La5Mo2O12 (space group C2)
functional: r2SCAN+U
calculated direct band gap: 1.52 eV

TaBe3N3 (space group #187)
functional: hybrid DFT (HSE06)
calculated direct band gap: 2.49 eV
calculated band gap with SOC: 2.04 eV

Bi2Sr2O7 (space group #74)
functional: DFT (r2SCAN)
calculated direct band gap: 1.03 eV

WYB4 (space group #55)
functional: HSEsol
calculated direct band gap: 0.53 eV
calculated band gap with SOC: 0.37 eV
crystal density: 8.45 g/cm3
energy relative to competing phases: -57 meV per atom

Mg2Bi3Br4 (space group #143)
functional: hybrid DFT (HSE06)
calculated direct band gap: 0.66 eV

AuBeAgO4 (space group #129)
functional: r2SCAN+rVV10
calculated direct band gap: 1.12 eV

CdLi2GeO4 (space group #4)
functional: HSEsol
calculated direct band gap: 4.08 eV
crystal density: 4.70 g/cm3
energy relative to competing phases: 31 meV per atom

Sn4Ag3Li5O12 (space group #12)
functional: hybrid DFT (HSE06)
calculated direct band gap: 2.89 eV

BeSiB2As4 (space group #82)
functional: hybrid DFT (HSE06)
calculated direct band gap: 1.59 eV
calculated band gap with SOC: 1.34 eV
crystal density: 4.64 g/cm3
energy relative to competing phases: 74 meV per atom

Rb6PtAu5SnSb3 (space group Pm)
functional: r2SCAN+rVV10
calculated direct band gap: 0.41 eV

Al2FeWSi2 (space group #22)
functional: hybrid DFT (HSE06)
calculated direct band gap: 1.59 eV
calculated band gap with SOC: 1.36 eV

AlGeSe (space group R-3m)
functional: hybrid DFT (HSE06)
calculated direct band gap: 1.43 eV

ScCrTa2O8 (space group Imm2)
functional: hybrid DFT (HSE06)
calculated direct band gap: 3.92 eV
crystal density: 7.17 g/cm3
energy relative to competing phases: 23 meV per atom

Ba5(AsO4)3F (space group P63/m)
functional: hybrid DFT (HSE06)
calculated direct band gap: 6.21 eV

SnK2S3 (space group #62)
functional: hybrid DFT (HSE06)
calculated direct band gap: 1.83 eV
calculated band gap with SOC: 1.83 eV

InBa2SbSe5 (space group #36)
functional: hybrid DFT (HSE06)
calculated direct band gap: 2.03 eV
calculated band gap with SOC: 1.46 eV
expt.: optical gap = 1.92 eV (at an unstated temperature)

NpNaO3 (space group #62)
functional: DFT (r2SCAN)
calculated direct band gap: 1.10 eV

NbRbB2O6 (space group #36)
functional: DFT (r2SCAN)
calculated direct band gap: 4.41 eV

Al2Te2S (space group #9)
functional: hybrid DFT (HSE06)
calculated direct band gap: 3.30 eV
calculated band gap with SOC: 3.03 eV

Mg12C15H16Br24 (space group #143)
functional: hybrid DFT (HSE06)
calculated direct band gap: 2.92 eV
calculated band gap with SOC: 2.91 eV

ordered OsTe1.5Se0.5 (space group #4)
functional: hybrid DFT (HSE06)
calculated direct band gap: 0.57 eV
calculated band gap with SOC: 0.33 eV

RuSeS (space group #198)
functional: hybrid DFT (HSE06)
calculated direct band gap: 1.71 eV
calculated band gap with SOC: 1.39 eV

SnZnP2 (space group #115)
functional: hybrid DFT (HSE06)
calculated direct band gap: 1.35 eV
calculated band gap with SOC: 1.27 eV
expt.: SnZnP2 (I-42d): band gap = 1.45 eV (298 K), band gap = 1.66 eV

ScYLa2O6 (space group #14)
functional: hybrid DFT (HSE06)
calculated direct band gap: 5.85 eV